Computed values

DFT (PBE) run on Sn4Ge3Pb3 (space group Imm2) finished: cell volume per atom = 34.7 Å^3/atom
SevenNet-l3i5+D3(BJ) (machine-learned potential) run on Br3Cs2I3Sn2 (space group Cmmm), -1% strain applied along the [100] axis finished: cell volume per atom = 42.4 Å^3/atom
DFT (PBE) run on MoO9SeTe (space group Amm2) finished: cell volume per atom = 13.4 Å^3/atom
revPBE run on tetragonal rutile O2Sn, -0.75% strain applied along the [001] axis finished: cell volume per atom = 13.2 Å^3/atom; vs experiment: unstrained O2Sn (P42/mnm): volume = 11.92 Å³/atom (diffraction)